{"compound": "Li4Sr3CaAs4", "space_group": "P63mc", "method": "HSE06", "calculated smallest valence-to-conduction band separation at the same k-point [eV]": 1.71}
{"compound": "tetragonal CaNd3ON3", "space_group": "P4/mmm, No. 123", "system": "temperature: 600, doping: 20", "method": "PBE", "remark": "4f levels left out", "n-type conductivity mass at 600 K and a doping level of 10²⁰ cm⁻³ [m_0]": 0.25, "Nv*K* for electrons (n = 10²⁰ cm⁻³, T = 600 K)": 1.8, "hole conductivity effective mass m*c (p = 10²⁰ cm⁻³, T = 600 K) [m_0]": 0.53, "Fermi surface complexity factor at 600 K for a hole concentration of 10²⁰ cm⁻³": 5.2, "maximum p-type power factor along the best axis at 600 K (τ = 10 fs) [μW/(cm K²)]": 89.2}
{"compound": "orthorhombic KCuAl2SeS3", "space_group": "Ama2, No. 40", "method": "r2SCAN+rVV10", "V/N [Å³/atom]": 23.7}
{"compound": "orthorhombic GeS", "space_group": "Imm2, No. 44", "method": "HSE06", "calculated smallest valence-to-conduction band separation at the same k-point [eV]": 1.77, "experiment": "GeS (Pnma): smallest direct gap 1.6 eV (single crystal, room-temperature absorption)"}
{"compound": "monoclinic TeO2", "space_group": "P21, No. 4", "method": "r2SCAN+rVV10", "lowest optic-mode frequency ω_opt,min [cm^-1]": 40, "highest Γ-point phonon frequency including LO–TO splitting [cm^-1]": 756, "total width Δω of the hyperbolic spectral ranges [cm^-1]": 417}
{"compound": "tetragonal RbK2OI", "space_group": "P4/mmm, No. 123", "method": "r2SCAN+rVV10", "magnetic moment per atom [μB/atom]": 0.00}
{"compound": "tetragonal Cu4HfS4", "space_group": "I-42m, No. 121", "method": "HSE06", "calculated smallest valence-to-conduction band separation at the same k-point [eV]": 2.97, "calculated band gap including spin-orbit coupling [eV]": 2.85}
{"compound": "tetragonal Ca2Bi", "space_group": "I4/mmm, No. 139", "method": "r2SCAN", "V/N [Å³/atom]": 33.1, "experiment": "volume 30.71 Å³/atom (diffraction)"}
{"compound": "cubic CaCd3", "space_group": "Pm-3m, No. 221", "method": "PBEsol", "calculated electronic band gap [eV]": 0.00}
{"compound": "LiScS2", "space_group": "R-3m", "method": "r2SCAN+rVV10", "magnetic moment per atom [μB/atom]": 0.00}
{"compound": "tetragonal EuTe2", "space_group": "P4/nmm, No. 129", "method": "r2SCAN+rVV10", "remark": "metallic, and in good metals electrons carry most of the heat", "average sound velocity vm [km s⁻¹]": 1.90, "fastest elastic wave speed in any crystal direction [km s⁻¹]": 4.00, "lowest elastic wave velocity along any direction [km s⁻¹]": 1.43, "polycrystalline specific acoustic impedance ρv_L [MRayl]": 23.6, "minimum lattice thermal conductivity at 300 K (Cahill model) [W/(m·K)]": 0.37}
{"compound": "orthorhombic Ca2Si", "method": "r2SCAN+rVV10", "density ρ [g/cm³]": 2.20, "ΔE vs. competing phases [meV atom⁻¹]": -44, "crystal binding energy relative to isolated atoms [eV atom⁻¹]": 3.64, "experiment": "density 2.17 g/cm³ (PbCl2 type)"}
{"compound": "hexagonal BaPtP", "space_group": "P-6m2, No. 187", "method": "r2SCAN", "solar absorption efficiency of a flat surface [%]": 48, "localized surface plasmon resonance quality factor −ε1/ε2 at 532 nm": 0.62, "optical reflectivity at a wavelength of 532 nm [%]": 57, "luminous transmittance in daylight (10 nm film) [%]": 56, "difference in reflectivity between polarization directions at a wavelength of 532 nm [points]": 48, "ratio of the second-largest to the largest principal plasma energy": 1}
{"compound": "tetragonal Cd3Te2Br2", "space_group": "P-4m2, No. 115", "method": "r2SCAN+rVV10", "highest hole effective mass in any crystal direction [m_0]": 5.43, "energy separation between the highest and second-highest valence bands at the VBM k-point [eV]": 0.00, "smallest vertical gap to the next band up among states near the conduction band edge [eV]": 1.93, "minimum splitting between the top two valence bands near the VBM [eV]": 0.00, "mean in-plane effective mass of electrons me* [m_0]": 0.15}
{"compound": "AgSbO3", "space_group": "Fd-3m", "method": "HSE06", "calculated electronic band gap [eV]": 2.11, "experiment": "band gap 2.3 eV (powder, spectroscopic ellipsometry)"}
{"compound": "orthorhombic BaRhIn2", "space_group": "Cmcm, No. 63", "method": "r2SCAN", "formation energy from the elements [eV atom⁻¹]": -0.59}
{"compound": "hexagonal Ra2SrHf3O9", "space_group": "P63/mmc, No. 194", "method": "r2SCAN", "magnetic moment per atom [μB/atom]": 0.00}
{"compound": "orthorhombic CaSn2", "space_group": "Imma, No. 74", "method": "r2SCAN", "density ρ [g/cm³]": 5.35, "crystal binding energy relative to isolated atoms [eV atom⁻¹]": 3.31, "N(EF) [per eV per atom]": 0.40}
{"compound": "cubic Sc4Fe7Ge6", "space_group": "Im-3m, No. 229", "method": "r2SCAN", "density ρ [g/cm³]": 6.65, "ΔE vs. competing phases [meV atom⁻¹]": 110, "crystal binding energy relative to isolated atoms [eV atom⁻¹]": 4.59, "N(EF) [per eV per atom]": 0.60}
{"compound": "monoclinic Ba2Mg2SeS3", "space_group": "C2/m, No. 12", "method": "r2SCAN+rVV10", "shear modulus G [GPa]": 23.3, "E-modulus [GPa]": 59.9}
{"compound": "trigonal Hf2(CN2)N2", "space_group": "P-3m1, No. 164", "method": "HSE06", "calculated smallest valence-to-conduction band separation at the same k-point [eV]": 3.87}
{"compound": "rhombohedral Sc2Cr2Se3S3", "space_group": "R3, No. 146", "method": "r2SCANh", "Eg (r2SCANh) [eV]": 1.14, "offset of the lowest direct bandgap above the fundamental bandgap with the r2SCANh hybrid functional [eV]": 0.30}
{"compound": "orthorhombic PbGa2S4", "space_group": "Cccm, No. 66", "method": "r2SCAN", "formation energy from the elements [eV atom⁻¹]": -0.80}
{"compound": "Cs2I3(HF2)", "space_group": "C2/m", "method": "rev-vdW-DF2", "V/N [Å³/atom]": 33.6}
{"compound": "La2Tl2I", "space_group": "P63/mmc", "method": "r2SCAN+rVV10", "density ρ [g/cm³]": 8.28, "crystal binding energy relative to isolated atoms [eV atom⁻¹]": 3.73}
{"compound": "orthorhombic Y2TiO5", "space_group": "Pnma, No. 62", "method": "HSE06, of the electrons alone, at long wavelengths", "n_max − n_min": 0.025, "index of refraction": 1.957}
{"compound": "tetragonal ZrTl", "space_group": "P4/mmm, No. 123", "method": "r2SCAN", "density ρ [g/cm³]": 10.90, "ΔE vs. competing phases [meV atom⁻¹]": -9, "crystal binding energy relative to isolated atoms [eV atom⁻¹]": 4.05, "N(EF) [per eV per atom]": 0.58}
{"compound": "monoclinic Rb2U2O7", "space_group": "P21/c, No. 14", "method": "r2SCAN", "high-frequency dielectric constant ε∞": 3.77, "frequency of the lowest Γ-point optical mode [cm^-1]": 30, "highest Γ-point phonon frequency including LO–TO splitting [cm^-1]": 875, "lowest IR-active phonon frequency [cm^-1]": 30, "static birefringence": 2.63}
{"compound": "hexagonal Zr6BePb2", "space_group": "P-62m, No. 189", "method": "PBE", "V/N [Å³/atom]": 22.2}
{"compound": "monoclinic BeCN2", "space_group": "Pc, No. 7", "method": "r2SCAN", "density ρ [g/cm³]": 2.19, "ΔE vs. competing phases [meV atom⁻¹]": -77, "crystal binding energy relative to isolated atoms [eV atom⁻¹]": 5.84}
{"compound": "monoclinic Rb5Na7Lu4F24", "space_group": "P2, No. 3", "method": "r2SCAN", "remark": "without LO-TO splitting", "highest Γ-point phonon frequency [cm^-1]": 487}
{"compound": "monoclinic Cs2SnH2F4", "space_group": "C2/m, No. 12", "method": "r2SCAN+rVV10", "formation energy from the elements [eV atom⁻¹]": -2.08}